Simulation summary

We ran PET-MAD-S 1.6+D3(BJ) (machine-learned potential) on BiAlSe₂Te [R3m, #160] and found that its volume is 26.8 Å³ per atom.

When LaCoO3 (Pm-3m) at ambient pressure is measured, a = 3.82 Å (diffraction). When LaCoO3 (R-3c) at ambient pressure is measured, the density is 7280 kg/m³ (298 K, from lattice constants). We ran DFT (r2SCAN) on cubic perovskite lanthanum cobaltite (pressure: 7.5 GPa) and found that its lattice constant a is 3.769 Å, its density is 7.622 g/cm³, its mean distance to the nearest neighbour is 2.041 Å, its shortest distance from Co to its first shell of neighbours is 1.885 Å, its longest distance from Co to its first shell of neighbours is 1.885 Å and its change in volume is -3.371 %.

When ordered CdCl₁.₅Br₀.₅ [P6̄m2, #187] is calculated with DFT-PBE, the lowest optical phonon at the zone centre (negative if imaginary) is -29.73 cm⁻¹.

When the sodium tin tungsten oxide Na₆SnWO₈ [P2, #3] (under biaxial strain of +2.4% in the (001) plane, other dimensions fixed) is calculated with optB88-vdW, the theoretical band gap is 2.42 eV.

We ran HSE06@PBE on In4AlGaSe3S3 [Cm] (-2% biaxial strain in the (001) plane) and found that its theoretical smallest direct gap is 2.294 eV.

When the hafnium titanium chromium nitride Hf₂TiCrN₄ [P2/m, #10] is calculated with PET-OMat-S (machine-learned potential), the shear modulus (Hill average) is 134.3 GPa, the Young's modulus (Hill average) is 336.3 GPa, the Poisson's ratio (Hill average) is 0.252, the longitudinal speed of sound in a polycrystal is 6.325 km/s, the transverse speed of sound in a polycrystal is 3.640 km/s and the elastic Debye temperature is 549.5 K.

When the manganese cobalt antimonide MnCoSb₄ [P2/m, #10] is calculated with DFT-PBEsol, the net moment is 0.31 μB per atom.

When ordered In₀.₅Ga₀.₅As₀.₅Sb₀.₅ [P3m1, #156] (under biaxial strain of +1% in the (0001) plane, other dimensions fixed) is calculated with DFT-PBE, the theoretical band gap is 0.00 eV.

We ran MACE-MPA-0 (machine-learned potential) on GaAlAsSb [P3m1] (at 2 GPa) and found that its volume is 25.7 Å³ per atom.

When ordered Mo₀.₂₅W₀.₇₅S₁.₅Se₀.₅ [Cm, #8] is calculated with PBE+D3(BJ) (remark: doubtful), the mean electron mass is 0.52 electron masses.

We ran PET-OMat-S (machine-learned potential) on NbFeSb [F-43m] (+6.75% shear strain between [001] and [110]) and found that its lowest optical phonon at the zone centre (negative if imaginary) is 198.7 cm⁻¹.

We ran DFT (r2SCAN) on K3B2Ta2NbO12 [Amm2] and found that its lattice constant a is 3.906 Å, its lattice constant b is 15.28 Å, its lattice constant c is 8.818 Å, its density is 4.959 g/cm³ and its mean distance to the nearest neighbour is 1.841 Å.